DFT results

Task: estimate the SevenNet-0 (machine-learned potential) result for Sr3HfTi2O9 [P4/mmm] (remark: without LO-TO splitting).
Answer: highest zone-center phonon frequency 760 cm⁻¹

Q: What does PBE+SOC give for CsCl-type AuCs (remark: without LO-TO splitting)?
A: The highest zone-center phonon frequency is 48 cm⁻¹.

Task: estimate the MACE-MPA-0+D3(BJ) (machine-learned potential) result for tetragonal ordered Hg₀.₅Zn₀.₅Te [P4̄m2] (remark: without LO-TO splitting).
Answer: highest zone-center phonon frequency 167 cm⁻¹

Q: What does GFN1-xTB (tight binding) give for cubic ordered AlAs₀.₂₅P₀.₇₅ [P4̄3m] (-0.75% isotropic strain within the (111) plane) (remark: without LO-TO splitting)?
A: The highest zone-center phonon frequency is 389 cm⁻¹.

Task: estimate the PBE+D3(BJ) result for monoclinic AlPS₂Te₂ [C2] (+1.5% isotropic strain within the (001) plane) (remark: without LO-TO splitting).
Answer: highest zone-center phonon frequency 512 cm⁻¹

Task: estimate the SevenNet-0 (machine-learned potential) result for monoclinic Ge₃N₂P₂ [Pm] (remark: without LO-TO splitting).
Answer: highest zone-center phonon frequency 633 cm⁻¹

Q: What does GFN1-xTB (tight binding) give for hexagonal VN [P6₃/mmc] (-1% isotropic strain within the (0001) plane) (remark: without LO-TO splitting)?
A: The highest zone-center phonon frequency is 388 cm⁻¹.

Q: What does PET-OMAD-S (machine-learned potential) give for rhombohedral HfSi₅C₆ [R3] (remark: without LO-TO splitting)?
A: The highest zone-center phonon frequency is 847 cm⁻¹.

Task: estimate the GFN1-xTB (tight binding) result for orthorhombic ReMoW₂S₈ [Pmm2] (remark: doubtful: it relaxed to a cell whose proportions differ from the given one's by over 8%; without LO-TO splitting).
Answer: highest zone-center phonon frequency 425 cm⁻¹

Q: What does PBE+D3(BJ) give for trigonal Al₄TeSeS₂ [P3m1] (+0.5% isotropic strain within the (0001) plane) (remark: without LO-TO splitting)?
A: The highest zone-center phonon frequency is 465 cm⁻¹.

In the lab, In3P2Sb (alloy, F-43m) shows a highest zone-centre phonon of 295 cm⁻¹ (film, room-temperature Raman scattering).
Q: What does PBE+D4 give for In3P2Sb [P3m1] (remark: without LO-TO splitting)?
A: The highest zone-center phonon frequency is 312 cm⁻¹.

Task: estimate the DFT-LDA result for hexagonal AlBNP [P6̄m2] (remark: without LO-TO splitting).
Answer: highest zone-center phonon frequency 1048 cm⁻¹

In the lab, NbKO3 (R3m) at ambient pressure shows a highest zone-centre phonon of 600 cm⁻¹ (A1(TO) frequency).
Task: estimate the SevenNet-0 (machine-learned potential) result for rhombohedral NbKO₃ [R3m] (at 6 gigapascals) (remark: without LO-TO splitting).
Answer: highest zone-center phonon frequency 564 cm⁻¹

Q: What does PET-OMat-S (machine-learned potential) give for hexagonal IrPdSi [P6̄2m] (remark: without LO-TO splitting)?
A: The highest zone-center phonon frequency is 378 cm⁻¹.

Task: estimate the MACE-MPA-0+D3(BJ) (machine-learned potential) result for tetragonal Al₂YLaO₆ [P4/mmm] (remark: without LO-TO splitting).
Answer: highest zone-center phonon frequency 765 cm⁻¹

Q: What does DFT (PBEsol) give for monoclinic GeSiN₂O [Cm] (-1.5% isotropic strain within the (001) plane) (remark: without LO-TO splitting)?
A: The highest zone-center phonon frequency is 935 cm⁻¹.